Calculated properties

At the PET-OMat-S+D3(BJ) (machine-learned potential) level, triclinic C14H14N4O6 [P-1] (under an applied pressure of 3 GPa) shows a volume of 8 Å³ per atom. Experiment gives C14H14N4O6 (P-1) at ambient pressure a volume of 8.87 Å³/atom (100 K, diffraction).
At the M05 level, rhombohedral Na2InBiBr6 [R3] shows a calculated smallest direct gap of 4.186 eV.
At the PBEsol level, orthorhombic Fe5Pt4Pd [Pmmm] (under an applied pressure of 8 GPa) shows a lattice constant a of 2.653 Å, a lattice constant b of 3.672 Å, a lattice constant c of 13.27 Å, a density of 14.97 g/cm³, a mean distance to the nearest neighbour of 2.623 Å and a shortest distance from Fe to its first shell of neighbours of 2.616 Å.
According to r2SCAN-L, tetragonal Zr2W3TiC6 [P4mm] (biaxially strained by -1% in the (100) plane) has a density of states within about 0.4 eV of the Fermi level of 0.401 states/eV per atom.
According to MACE-MPA-0 (machine-learned potential), BaZnO2 [P3121] (+1% uniaxial strain along [0001]) has an energy relative to the unstrained cell of 0.414 meV/atom and a uniaxial stress, positive in tension of 0.751 GPa.
According to DD-RSH-CAM, rhombohedral Ba2BiTaO6 (under an applied pressure of 6 GPa) has a calculated smallest direct gap of 4.069 eV and a median energy of the optical transitions of 9.014 eV. In experiments on Ba2BiTaO6 (R-3), the band gap is 3.2 eV (film, 40 nm, optical absorption).
At the r2SCAN+D3(BJ) level, Re2SnS6 [P3m1] shows a density of states within about 0.2 eV of the Fermi level of 0.427 states/eV per atom.
According to r²SCAN, tetragonal ScTiCu4In2 [P4/mmm] (ordered, space group P4/mmm, 67% unlike pairs) has a density of states within about 0.4 eV of the Fermi level of 0.712 states/eV per atom and an energy relative to the P4/mmm order with 100% unlike pairs of 170.1 meV/atom.